DFT results

When Tl2LaP2S7 (space group No. 12) is calculated with r2SCAN meta-GGA, the r2SCAN band gap without spin-orbit coupling is 2.42 eV. When 2H-molybdenum diselenide is calculated with r2SCAN meta-GGA, the r2SCAN band gap without spin-orbit coupling is 1.00 eV. Experimentally, MoSe2 (P63/mmc) has a band gap of 1.2 eV (single crystal, optical absorption). When Na2RaCl4 (space group No. 63) is calculated with r2SCAN meta-GGA, the r2SCAN band gap without spin-orbit coupling is 5.70 eV. When HfZr2Pd4Sb4 (space group No. 121) is calculated with r2SCAN meta-GGA, the r2SCAN band gap without spin-orbit coupling is 0.68 eV. We ran r2SCAN meta-GGA on Ba3Ga2(HPO3)6 (space group R-3) and found that its r2SCAN band gap without spin-orbit coupling is 6.02 eV. When Rb2Ge4O7 (space group No. 164) is calculated with r2SCAN meta-GGA, the r2SCAN band gap without spin-orbit coupling is 3.77 eV. We ran r2SCAN meta-GGA on CsCaAsO4 (space group No. 11) and found that its r2SCAN band gap without spin-orbit coupling is 4.73 eV. When sodium bismuth sulfide (space group No. 166) is calculated with r2SCAN meta-GGA, the r2SCAN band gap without spin-orbit coupling is 1.82 eV. Experiment gives NaBiS2 (alloy, Fm-3m) a band gap of 1.4 eV (nanostructure, optical absorption).